DFT results

Ba₅SrO₆ (barium strontium oxide) (C2/m), (131) surface plane by r²SCAN (remark: with the H2O split) -> energy change upon H₂O adsorption on a metal or metalloid ion -1.67 eV
C₃Hf₄N (R-3m), dilute limit of Sc doping by r²SCAN -> solution energy of Sc -2.31 eV, scandium solution energy E_sol at saturation 0.25 eV, volume change per Sc solute atom -0.3 Å³
thortveitite-type In₂O₇Si₂ by HSE -> computed smallest direct gap 4.84 eV, computed band-gap energy (incl. SOC) 4.76 eV
U-Ti-Tc compound UTi₃Tc₄ (Pmmm), (112) surface plane by r²SCAN -> molecular H₂ adsorption energy (DFT, r2SCAN) -0.22 eV
Mo₂C (molybdenum carbide) (P-31m) by r²SCAN -> shear modulus 154 GPa, Young modulus 396 GPa [expt.: Mo2C (Pbcn): shear modulus 139 GPa (ultrasonic pulse-echo); Mo2C (β, hcp, P63/mmc): Young's modulus 533 GPa]
yavapaiite-type GeO₈P₂Sr (C2/m) by r²SCAN+rVV10 -> E_form -2.60 eV per atom
Ba₂InAlO₅ (barium indium aluminum oxide) (P6₃/mmc) by r²SCAN -> E_form -2.79 eV per atom
delafossite CuO₂Sc (01-12) surface (R-3m) by r²SCAN -> VBM depth below vacuum 4.75 eV
MgGeP2 (I-42d), Cr on Ge's site by r²SCAN, against HSE06's band edges -> donor ionisation energy (EC − ED) 1.96 eV, acceptor transition level relative to the valence band maximum 1.35 eV, trap depth of the deepest defect level, relative to the nearest band edge 0.76 eV, defect-related photoluminescence (PL) peak energy 1.12 eV, defect capture barrier Eb (classical) 1.38 eV
IrSbSe₄ (C2/m) by r²SCAN -> computed energy band gap 0.90 eV
Nd5AsSe5 (C2/m) by r²SCAN -> average volume per atom 29.0 Å³ per atom
GdZrP (I4/mmm), interstitial H by r²SCAN -> binding energy (BE) of one additional H atom 0.74 eV, ΔV_rel(H_i) 3.2 Å³, ΔM_tot of the cell on adding one H atom 0.24 Bohr magnetons